First-principles data

Task: estimate the HSE06 result for the (110) surface plane of zinc-blende Si0.5Ge0.5 (4.0 Å film, hydrogen-capped).
Answer: ionization energy 5.47 eV

Task: estimate the LDA result for the neutral S self-interstitial in Mo1 S3 Te1 Zr1 (P3m1, no. 156) (24-atom cell) (remark: doubtful: the average over energy may be far from the value at the Fermi level itself, and can even change the other way).
Answer: density of states within about 0.4 eV of the Fermi level 0.417 states/eV per atom

As measured, Mg0.5Zn0.5O (alloy, P63mc) has a band gap of 4.5 eV (film).
Q: What does WC give for a neutral missing Zn atom (site 2 of 2) in ordered Mg0.5Zn0.5O (P3m1, no. 156) (32-atom cell) (remark: doubtful: the moment doesn't fit the electron count, so bands are partly filled on this k-mesh)?
A: The calculated widest gap near the Fermi level is 1.689 eV and the calculated gap between filled and empty levels is 0.000 eV.

Task: estimate the r2SCAN+rVV10 result for As at the Se position in Mo1 Se1 Te1 (P-6m2, no. 187) (1 in 8) (remark: doubtful: it includes the strain energy of another functional's geometry).
Answer: substitution energy 1.29 eV

Q: What does PBEsol give for H4 K4 Ni1 Pt1 (P4/mmm, no. 123)?
A: The energy of formation is -0.13 eV/atom.

Task: estimate the PBE result for the (010) surface plane of Au1 Cu1 Sn2 (Imm2, no. 44) (15.8 Å film).
Answer: surface energy 0.92 J/m2

Q: What does PBE give for a neutral missing P atom in Hf2 I1 P1 Si2 (P4mm, no. 99) (24-atom cell)?
A: The mean outward shift of the defect site's first shell of neighbours is 0.068 Å and the largest shift of a host atom is 0.151 Å.

Task: estimate the revTPSS result for the (11-20) surface of Hg4ZnSe5 (R3m) (6.5 Å film).
Answer: electron affinity 4.52 eV

Task: estimate the LDA result for the (010) surface plane of Al4 Ni1 Ti1 (Amm2, no. 38) (3.9 Å film).
Answer: density of states within about 0.2 eV of the Fermi level 0.608 states/eV per atom

Task: estimate the revPBE result for the (001) surface of scheelite-type YVO4 (I41/a) (5.7 Å film).
Answer: ionization energy 7.06 eV

Task: estimate the EAM (force field) result for the (010) surface plane of ordered W0.5Mo0.5 (Cmmm, no. 65) (6.7 Å film).
Answer: surface energy 2.38 J/m2

Q: What does PBE give for a (10-10) film of S1 Zn1 (about 10 Å thick, with O for the outermost S)?
A: The mean distance to the nearest neighbour is 2.142 Å, the height between the outermost atoms is 6.633 Å and the distance from a replaced site to the nearest atom of the rest of the film is 1.885 Å.

As measured, Sb2SeTe2 (R-3m) has a volume of 30.32 Å³/atom (302 K, diffraction).
Q: What does PBE+D3(BJ) give for Sb2SeTe2 (R3m)?
A: The volume is 29.5 Å³/atom.

Q: What does PBE give for Cu5 Lu1 (I-4m2, no. 119) (under -2% of biaxial strain in the (001) plane)?
A: The density of states within about 0.4 eV of the Fermi level is 0.453 states/eV per atom.

In the lab, GaP (cubic, F-43m) shows a bulk modulus of 89 GPa.
Q: What does MACE-MPA-0 (machine-learned potential) give for wurtzite GaP?
A: The bulk modulus is 81 GPa.

Task: estimate the PBE result for Si2CGe (P3m1).
Answer: lattice constant a 3.480 Å and lattice constant c 17.85 Å

In the lab, bulk SnSe2 (CdI2 type (C6), P-3m1) shows a band gap of 1.0 eV (indirect).
Q: What does r2SCAN+D3(BJ) give for a sheet of 1T-SnSe2 (P-3m1) (5 layers)?
A: The calculated band gap is 0.79 eV.

Task: estimate the HSE06 result for the (110) surface plane of Nowotny–Juza LiCdAs (11.2 Å film).
Answer: electron affinity 3.57 eV

Q: What does LDA+U give for N at the O position (next to 3 Mg and 1 Zn) in Mg1 O3 Zn2 (P3m1, no. 156) (1 in 12)?
A: The net spin moment of the cell is 1 μB and the largest spin moment on one atom is 0.478 μB.

Q: What does PBE give for As6 Ga1 In5 (Cm, no. 8)?
A: The shortest distance between two atoms is 2.519 Å.

Experimentally, TaGa3 (I4/mmm) has a = 3.79, c = 8.94 Å (diffraction).
Task: estimate the PBE result for D022 TaGa3.
Answer: lattice constant a 3.831 Å, lattice constant c 8.755 Å, density 10.09 g/cm³, mean distance to the nearest neighbour 2.709 Å and mean distance from Ga to its 12 nearest neighbours 2.842 Å

In the lab, bulk Bi1 Li1 O3 (Pccn) shows an optical gap of 1.63 eV (diffuse reflectance).
Q: What does PBEsol give for the (11-20) surface plane of Bi1 Li1 O3 (R-3c, no. 167) (10.8 Å film)?
A: The calculated band gap is 0.20 eV.

Q: What does PBEsol give for Bi at the S position in a sheet of ordered AlSe0.5S0.5 (1 in 8)?
A: The net spin moment of the cell is 1 μB and the largest spin moment on one atom is 0.192 μB.

Measurements on BN (F-43m) find a volume of 5.91 Å³/atom (diffraction).
Q: What does LDA give for r-BN (R3m, no. 160)?
A: The volume is 8.6 Å³/atom.

Q: What does PBE give for the (001) surface plane of Cu1 S2 (Pa-3, no. 205) (5.8 Å film)?
A: The surface energy is 0.19 J/m2.

Task: estimate the PBEsol result for Ge5 Sn1 (C2/m, no. 12).
Answer: density of states within about 0.4 eV of the Fermi level 0.080 states/eV per atom

Q: What does PBEsol give for Zn at the Ga position (site 2 of 2) in Al1 Ga2 In3 P6 (Cm, no. 8) (1 in 6) (remark: doubtful)?
A: The substitution energy is 0.76 eV.

Q: What does SevenNet-l3i5 (machine-learned potential) give for a neutral C vacancy (site 2 of 3) in Hf4WC5 (R-3m) (30-atom cell, from the pure elements)?
A: The defect formation energy is 1.54 eV.

Q: What does r2SCANh+D4 give for the (110) surface plane of As1 Ga3 Sb2 (Cmc2_1, no. 36) (12.4 Å film)?
A: The calculated band gap is 1.50 eV.

Task: estimate the r²SCAN result for P substituting for N (site 2 of 2) in Ta5NbN3 (Cm) (1 in 9).
Answer: lattice constant a 5.351 Å, lattice constant b 9.311 Å, lattice constant c 4.988 Å, mean distance from the doped site to its 6 nearest neighbours 2.319 Å and change in volume per atom 3.717 %

Q: What does PBEsol give for a neutral missing Al atom (site 2 of 5) in ordered W0.5Mo0.5Al5 (P312, no. 149) (36-atom cell)?
A: The density of states within about 0.4 eV of the Fermi level is 0.279 states/eV per atom.

Q: What does rev-vdW-DF2 give for Nb2WMoS8 (Pmm2)?
A: The density of states within about 0.4 eV of the Fermi level is 0.524 states/eV per atom.